crystal; space group; case; functional; remark; volume per atom [A^3/atom]; observed
VZr; Pm-3m; -; CHGNet 0.3.0 (machine-learned potential); not the ground state; 18.4; -
In4GaSb3As2; Imm2; -; GGA-PBEsol; -; 30.6; -
In5GaN6; Pm; -; PET-OMat-S (machine-learned potential); -; 15.3; -
CoPdNi2; R3m; -; GGA-PBE; -; 12.2; -
Ge2Ga2Se5; P-3m1; -; rev-vdW-DF2; -; 22.2; -
Ni2GaSb; Pmn2_1; +3.6% biaxial strain in the (001) plane; GGA-PBEsol; -; 14.7; -
Ga7Te10; R32; +1.2% uniaxial strain along [1-100]; r²SCAN; -; 32.8; unstrained Ga7Te10 (R32): volume = 31.10 Å³/atom (diffraction)
Hf2CSi; Pmmn; at 3 GPa; GGA-PBEsol; -; 15.0; -
SrCaTi2O6; I4mm; -; rigid-ion Morse (force field); doubtful; 11.7; -
Ge2N2O; Cmc2_1; -; GGA-PBEsol; -; 14.0; volume = 13.68 Å³/atom (diffraction)
AlB3As4; Amm2; -; rVV10; -; 20.9; -
Zr4V4W3Re; C2/m; -; GGA-PBE; -; 17.5; -
LiBS2; P3m1; -2% uniaxial strain along [0001]; SevenNet-l3i5 (machine-learned potential); -; 14.8; -
GeWO5; Pmma; +1.5% uniaxial strain along [100]; DFT-LDA; -; 10.8; -
Sr3ZrSn2O9; Pmm2; -; vdW-DF-cx; doubtful; 13.9; -
IrCoSi2; P2_1; +2.4% biaxial strain in the (001) plane; GGA-PBEsol; -; 12.3; -
Zn2SiGeSb4; Pc; -; GGA-PBEsol; -; 27.6; -
TaNbSe5; Pmm2; -; GGA-PBEsol; -; 30.9; -
parkerite-type Pd3Bi2Se2; -; -; GGA-PBEsol; -; 21.3; -
GaAlBN3; P3m1; at 3 GPa; r²SCAN; -; 9.2; -
tetragonal K2SnBr6; -; +1.2% biaxial strain in the (001) plane; GGA-PBE; -; 36.0; -
Pb2AlNbO6; Pmm2; -; GGA-PBEsol; -; 12.2; -
MgZn2O3; Cm; -; rigid-ion Morse (force field); -; 11.8; -
wurtzite AlN; P63mc; -0.8% biaxial strain in the (10-10) plane; MEAM (force field); -; 10.4; unstrained AlN (P63mc): volume = 10.43 Å³/atom (diffraction)
Al3P2As; P3m1; -; PET-MAD-S 1.6 (machine-learned potential); -; 21.3; -
BaPbTiSnO6; P4_2/mmc; -2.4% uniaxial strain along [001]; GGA-PBE; -; 13.4; -
Ba2SrCaTi4O12; I4/mmm; -3% biaxial strain in the (110) plane; rigid-ion Morse (force field); -; 11.8; -
Pb2SSe; P4/mmm; at 4 GPa; GGA-PBE; -; 26.7; -
Ti2TaNbSi8; Cm; +0.5% uniaxial strain along [001]; PET-MAD-S 1.6 (machine-learned potential); -; 14.4; -
wurtzite GaAs; -; -; Tersoff (force field); -; 22.6; GaAs (F-43m): volume = 22.59 Å³/atom (diffraction)
Cs2AuSbCl6; P4/mmm; at 3 GPa; GGA-PBEsol; -; 27.6; -
ZrSiO4; P-42_1m; at 2.5 GPa; GGA-PBEsol; -; 10.1; ZrSiO4 (I41/amd) at ambient pressure: volume = 10.99 Å³/atom (diffraction)